First-principles data

Crystal; Symmetry; Case; Method; Remark; Result; experiment
ZnTiO3; P-1; +2% biaxial strain in the (001) plane; r2SCAN; -; "E(ε) − E(0) 4.425 meV atom⁻¹; mean in-plane stress σ∥ (positive = tensile) 2.498 GPa"; -
chalcopyrite zinc tin phosphide; -; -; PBEsol; -; "unit-cell parameter a 5.623 Å; length of lattice vector c 11.28 Å; mass density 4.581 g/cm^3; nearest-neighbor distance averaged over all atoms 2.401 Å; smallest first-neighbour distance of tin 2.518 Å; maximum first-shell bond length around tin 2.518 Å"; a = 5.651, c = 11.302 Å (chalcopyrite, ordered, X-ray diffraction), density 4.52 g/cm³ (chalcopyrite, 298 K, X-ray)
Zn2MgSe2Te; Cm; -; r2SCAN; -; theoretical minimum vertical band gap 1.996 eV; -
In3PAsSb; Cm; -; SevenNet-0 (machine-learned potential); -; Debye temperature derived from elastic moduli 175.8 K; -
CuCd2Ti6; Fmmm; uniaxial strain ∥ [010]: +0.75%; r²SCAN-L; -; electronic DOS in a window of about ±0.2 eV centered on the Fermi energy 0.825 states/eV per atom; -
Sn3HgPb2Se6; C2/m; uniaxial strain ∥ [010]: -3%; PBEsol; -; volume 26 Å³/atom; -
GeSi2C3; Cm; +2% biaxial strain in the (001) plane; PBEsol; -; "E(ε) − E(0) 11.83 meV atom⁻¹; mean in-plane stress σ∥ (positive = tensile) 8.392 GPa"; -
SnMg4Se2Te3; R3m; -; HSE06; -; theoretical electronic band gap 0.4 eV; -
SnCdCuAgS4; I-4; -; PET-MAD-S 1.6+D3(BJ) (machine-learned potential); without LO-TO splitting; top zone-centre optical mode 326 1/cm; -
In3AgAs2Se2; P-4m2; -; HSE06; -; theoretical electronic band gap 0.5 eV; -
Sn4Ge7Si; P3m1; -1% (0001) biaxial strain; GAM; -; electronic DOS in a window of about ±0.4 eV centered on the Fermi energy 0.154 states/eV per atom; -
InZn2; Cmcm; -; PBEsol; -; theoretical electronic band gap 0.0 eV; -
K2Fr2OCl2; I4/mmm; -; optPBE-vdW; -; compression modulus 16 GPa; -
BiY3S4Se2; Pm; -; rVV10; -; volume 27 Å³/atom; -
GaAl4N5; Immm; -; PBEsol; -; compression modulus 257 GPa; -
delta′-niobium mononitride; -; under uniaxial strain of +1.6% in the [0001] direction, other dimensions fixed; PBEsol; -; "electronic DOS in a window of about ±0.2 eV centered on the Fermi energy 0.206 states/eV per atom; avg. Fermi velocity vF 4.392 10⁵ m/s; Drude plasma energy ħω_p averaged over directions 3.224 eV; ab-plane unscreened plasma frequency 3.025 eV; ωp ∥ c 3.589 eV; direction-averaged ρλ 22.76 10⁻¹⁶ Ω m²"; NbN (Fm-3m): plasma energy 8.89 eV (film, Drude-Lorentz fit to a published dielectric function), plasma energy 10.6 eV (film, ellipsometry)
GaInPt10; C2/m; -; optB86b-vdW; -; electronic DOS in a window of about ±0.4 eV centered on the Fermi energy 0.836 states/eV per atom; -
CuRuTa2; Cmmm; -; LDA; -; theoretical electronic band gap 0.0 eV; -
1T-hafnium diselenide; P-3m1; (0001)-plane biaxial strain: +1.5%, cell clamped out of plane; M08-SO; -; theoretical minimum vertical band gap 4.475 eV; unstrained HfSe2 (1T, P-3m1): smallest direct gap 2.02 eV (reflectivity)
GaCuCoTi; F-43m; at p = 4 GPa; r2SCAN; -; lowest q = 0 optical phonon frequency ν_opt (minus sign if imaginary) 136.5 1/cm; -
Ag2Ba2SeTeF2; P4mm; -; WC; -; direction-averaged hole mass mh (harmonic mean) 0.505 m_0; -
LiCu3SSe; P3m1; -; r²SCAN+SOC; -; volume 21 Å³/atom; -
zircon (ZrSiO4); -; -; PBEsol; -; "lowest q = 0 optical phonon frequency ν_opt (minus sign if imaginary) 127.3 1/cm; mean phonon thermal conductivity κph at a temperature of 300 K 20.96 W/(m K); basal-plane (⊥ c) lattice thermal conductivity at T = 300 K 19.91 W/(m K); lattice thermal conductivity κL along c at 300 K 23.06 W/(m K); average lattice thermal conductivity of the isotopically pure crystal at 300 K 21.33 W/(m K)"; thermal conductivity 5.02 W/(m K) (zircon, ceramic, 298 K), thermal conductivity 0.0401 W/(cm K) (zircon, single crystal, in the basal plane, 318.7 K, natural crystal with some impurity), thermal conductivity 4.8 W/(m K) (zircon, along c, 298 K)
WSSe; P-3m1; -0.8% (0001) biaxial strain; r²SCAN+D3(BJ); -; theoretical minimum vertical band gap 1.877 eV; WSSe (alloy, P63/mmc): optical gap 1.77 eV (1 layer, micro-photoluminescence peak)